Mg2SnSiO6 (Cc, monoclinic) by SevenNet-l3i5 (machine-learned potential) => Debye temperature (elastic) 484.5 K
chalcopyrite copper aluminum sulfide (110), 5.6 Å film by DFT-PBE (remark: doubtful: it includes the strain energy of another functional's geometry) => surface energy 0.46 J m⁻²
MnP-type chromium monophosphide (001), 8.9 Å film by DFT-PBE (remark: doubtful) => near-Fermi-level density of states (DOS, window half-width ≈ 0.2 eV) 1.178 states/eV per atom
BiSbTe3 (P21/m, monoclinic), atomically thin sheet, 1 layer by HSE06@PBE => computed electronic band gap 1.27 eV
TiAl4 (100) (C2/m, monoclinic), 3.6 Å film by DFT (LDA) (remark: doubtful: it includes the strain energy of another functional's geometry) => surface energy 1.68 J m⁻²
Ga3B3As2N4 (Cm, monoclinic) by DFT (LDA) (remark: doubtful: it includes the strain energy of another functional's geometry) => enthalpy of formation -0.19 eV per atom
ordered In0.375Al0.625P (Cm, monoclinic), neutral In self-interstitial, 32-atom cell by DFT-PBEsol => maximum change in position of a host atom 0.282 Å
CuCrS2 (copper chromium disulfide) (R3m, rhombohedral) by DFT-PBE => computed largest eigenvalue gap in the neighborhood of the Fermi level 0.412 eV, computed gap between the highest occupied and lowest unoccupied levels 0.412 eV [expt.: CuCrS2 (R3m): band gap 0.83 eV (nanostructure, UV-vis-NIR absorption)]